{"compound": "Fe2WO6", "space_group": "Pbcn", "method": "r2SCAN+rVV10", "volume [Å³/atom]": 10.4, "observed": "volume 10.59 Å³/atom (diffraction)"}
{"compound": "Gd4BiO4Br", "space_group": "Pmmn", "method": "r2SCAN+rVV10", "volume [Å³/atom]": 19.7}
{"compound": "bracewellite (chromium oxyhydroxide)", "method": "DFT (r2SCAN)", "volume [Å³/atom]": 8.1, "observed": "CrO(OH) (Pmn21): volume 7.82 Å³/atom (diffraction)"}
{"compound": "RbInSn2Se6", "space_group": "P1", "method": "r2SCAN+rVV10", "volume [Å³/atom]": 31.3}
{"compound": "BeZr6Cl12", "space_group": "R-3", "method": "r2SCAN+rVV10", "volume [Å³/atom]": 23.2}
{"compound": "K3BiO4", "space_group": "P-1", "method": "DFT (PBE)", "volume [Å³/atom]": 20.1, "observed": "volume 18.71 Å³/atom (diffraction)"}
{"compound": "Eu2Pt2In", "space_group": "C2/c", "method": "DFT (r2SCAN)", "volume [Å³/atom]": 23.8}
{"compound": "LaTcO2N", "space_group": "Pnma", "method": "DFT (r2SCAN)", "volume [Å³/atom]": 12.5}
{"compound": "ScAuIn", "space_group": "P-62m", "method": "DFT (r2SCAN)", "volume [Å³/atom]": 20.4}
{"compound": "orthorhombic lanthanum titanium trioxide", "method": "DFT (PBE)", "volume [Å³/atom]": 12.5, "observed": "volume 12.52 Å³/atom (diffraction)"}
{"compound": "Ga3AlN4", "space_group": "Pm", "method": "DFT (r2SCAN)", "volume [Å³/atom]": 11.1}
{"compound": "Cs3NbSn5", "space_group": "Cmcm", "method": "DFT (r2SCAN)", "volume [Å³/atom]": 41.5}
{"compound": "CrRuCl6", "space_group": "P21/m", "method": "r2SCAN+U", "volume [Å³/atom]": 23.4}
{"compound": "ScCuZn2", "space_group": "Fm-3m", "method": "DFT (PBE)", "volume [Å³/atom]": 15.4}
{"compound": "SmScF6", "space_group": "Imma", "method": "DFT (PBE)", "volume [Å³/atom]": 24.4}
{"compound": "Tc5N3", "space_group": "P-6m2", "method": "DFT (r2SCAN)", "volume [Å³/atom]": 10.8}
{"compound": "Hf3Co7Be2", "space_group": "R-3m", "method": "DFT (PBE)", "volume [Å³/atom]": 12.4}
{"compound": "Ta3FeH8", "space_group": "Pm-3m", "method": "DFT (r2SCAN)", "volume [Å³/atom]": 7.2}
{"compound": "PrNi3Ge2", "space_group": "P6/mmm", "method": "DFT (PBE)", "volume [Å³/atom]": 15.9}
{"compound": "NaCaAu3P2", "space_group": "R-3m", "system": "spin polarisation off", "method": "DFT (r2SCAN)", "volume [Å³/atom]": 23.6}
{"compound": "Cs4Rb3Fe2F11", "space_group": "I4/mmm", "method": "r2SCAN+U", "volume [Å³/atom]": 20.7}
{"compound": "Os2IrHg2Zn", "space_group": "P4/mmm", "method": "DFT (r2SCAN)", "volume [Å³/atom]": 15.9}
{"compound": "Cs2Fe(SO4)F2", "space_group": "P-1", "method": "r2SCAN+U", "volume [Å³/atom]": 20.5}
{"compound": "Mn3Ni4Cu2Al3", "space_group": "Immm", "method": "DFT (PBE)", "volume [Å³/atom]": 12.4}